{"formula": "Sr2NbO4", "sg": "I4/mmm", "case": "at 20 GPa", "xc": "PBEsol", "calculated bandgap energy [eV]": 0.00}
{"formula": "MgTe (magnesium telluride)", "sg": "R-3m", "observed": "MgTe (F-43m): band gap 3.6 eV", "xc": "r2SCAN+rVV10", "calculated direct gap Eg,dir [eV]": 2.716}
{"formula": "Mg2S3O", "sg": "P21", "xc": "r2SCAN+D3(BJ)-ATM", "volume [Å3/atom]": 16.2}
{"formula": "NbTiMo4", "sg": "Cmmm", "xc": "HSE06", "calculated bandgap energy [eV]": 0.00}
{"formula": "MgZnSi2Sb3P", "sg": "P1", "xc": "HISS", "calculated bandgap energy [eV]": 1.52}
{"formula": "CaCu2Zn2", "sg": "I4/mmm", "xc": "PET-MAD-S 1.6 (machine-learned potential)", "frequency of the lowest Γ-point optical mode (negative values denote imaginary frequencies) [cm⁻¹]": 94.31}
{"formula": "HgGa4P4Te", "sg": "R3m", "xc": "PET-MAD-S 1.6 (machine-learned potential)", "volume [Å3/atom]": 22.6}
{"formula": "Ca5TeSe4", "sg": "Immm", "xc": "optB86b-vdW", "remark": "doubtful: it includes the strain energy of another functional's geometry", "ΔHf [eV atom⁻¹]": -2.02}
{"formula": "In2Ga2Sb3As", "sg": "P3m1", "case": "-3% (0001) biaxial strain", "xc": "r2SCAN", "(0001) out-of-plane strain [%]": 1.409}
{"formula": "Sc3CdGa2", "sg": "P4/mmm", "xc": "HSEsol", "density of states N(E) averaged over approximately EF ± 0.2 eV [states/eV per atom]": 0.367}
{"formula": "Ca2V2O7 (calcium pyrovanadate)", "sg": "P-1", "xc": "r2SCAN", "remark": "without LO-TO splitting", "ω_max(Γ) [cm⁻¹]": 946}
{"formula": "TaV2Si6", "sg": "C222", "xc": "HSE06", "density of states N(E) averaged over approximately EF ± 0.2 eV [states/eV per atom]": 0.329}
{"formula": "Sn4SSeTe2", "sg": "R3m", "case": "+2.4% biaxial strain in the (11-20) plane", "xc": "r2SCAN", "remark": "doubtful: the cells may differ in a second way, such as a distortion that only some of them made, so their differences needn't come from the stated change", "frequency of the lowest Γ-point optical mode (negative values denote imaginary frequencies) [cm⁻¹]": 27.97}
{"formula": "Zn2SnGePAs3", "sg": "P1", "xc": "optB88-vdW", "remark": "doubtful: the gap is so narrow that the bands may be crossed or inverted", "calculated bandgap energy [eV]": 0.03}
{"formula": "MnCu2Al Heusler alloy", "sg": "Fm-3m", "observed": "saturation moment per atom 0.95 μB (moment per Mn)", "xc": "PBEsol", "net magnetization [Bohr magnetons per atom]": 0.86}
{"formula": "K2Li2ZrSe4", "sg": "C2/m", "xc": "HSE06", "calculated bandgap energy [eV]": 1.74}
{"formula": "SrN6", "sg": "Fddd", "case": "under 5 GPa", "xc": "r2SCAN", "remark": "without LO-TO splitting", "ω_max(Γ) [cm⁻¹]": 2220}
{"formula": "MgLi2SiSe4", "sg": "Pmn21", "xc": "PBEsol", "static dielectric constant κ": 7.4}
{"formula": "Ti4CO", "sg": "P2/m", "xc": "vdW-DF2", "density of states N(E) averaged over approximately EF ± 0.2 eV [states/eV per atom]": 0.912}
{"formula": "TiVN", "sg": "P3m1", "xc": "PBEsol", "remark": "without LO-TO splitting", "ω_max(Γ) [cm⁻¹]": 612}
{"formula": "Cd3Hg2Se3Te2", "sg": "Cm", "xc": "r2SCAN", "largest normal-mode wavenumber at the simulation cell's Brillouin-zone center [cm⁻¹]": 183.8}
{"formula": "Ca3Ti2O7", "sg": "I4/mmm", "case": "keeping the Sr3Ti2O7 lattice", "observed": "unstrained Ca3Ti2O7 (Cmc21): band gap 3.94 eV (single crystal, 300 K, optical absorption)", "xc": "GW (G0W0@r2SCAN)", "calculated direct gap Eg,dir [eV]": 4.097}
{"formula": "Hg3Zn4S7", "sg": "I-4m2", "xc": "PBEsol", "ΔHf [eV atom⁻¹]": -0.52}
{"formula": "BaCu3O4", "sg": "Cmmm", "case": "+1% biaxial strain in the (010) plane", "xc": "HSE06", "remark": "doubtful", "max. atomic spin moment ms [μ_B]": 0.647}
{"formula": "TiGeO4", "sg": "I-4m2", "case": "+2% (001) biaxial strain", "xc": "LDA", "energy difference ΔE with respect to the unstrained lattice [meV atom⁻¹]": 7.908, "average in-plane stress (σxx + σyy)/2 (tensile > 0) [GPa]": 5.589}
{"formula": "Hf3Te2SH3Br3", "sg": "Cm", "xc": "r2SCANh", "calculated bandgap energy [eV]": 2.46}
{"formula": "Co4Ga3Ge", "sg": "P4/mmm", "xc": "PET-OMat-S (machine-learned potential)", "Voigt–Reuss–Hill shear modulus [GPa]": 45.47, "Hill-averaged Young's modulus [GPa]": 124.7, "C11 [GPa]": 195.4, "C12 [GPa]": 143.4, "C13 [GPa]": 147.7, "C33 [GPa]": 186.2}
{"formula": "CdZn4S2Se3", "sg": "R3m", "xc": "r2SCAN+D3(BJ)-ATM", "ε∞ (isotropic average)": 6.047, "direction-averaged n(0)": 2.459}
{"formula": "Li2SnGeSe2S2", "sg": "Cm", "xc": "PBEsol", "remark": "doubtful", "electron effective mass m* [m0]": 0.42}
{"formula": "La6Sb2Bi3As", "sg": "C2", "xc": "r2SCAN", "crystallographic density Dx [g/cm3]": 7.001, "mean nearest-neighbour distance [Å]": 3.216, "lattice parameter a [Å]": 8.029, "unit-cell parameter b [Å]": 13.90, "unit cell dimension c [Å]": 8.021, "conventional-cell β [degrees]": 109.5}
{"formula": "rock-salt titanium nitride", "sg": "Fm-3m", "case": "+1% (001) biaxial strain", "observed": "unstrained TiN (Fm-3m): volume 9.51 Å³/atom (diffraction)", "xc": "PET-MAD-S 1.6 (machine-learned potential)", "volume [Å3/atom]": 9.7}
{"formula": "CsAg2Cl2I", "sg": "P21/m", "xc": "GW (G0W0@r2SCAN)", "calculated direct gap Eg,dir [eV]": 4.086}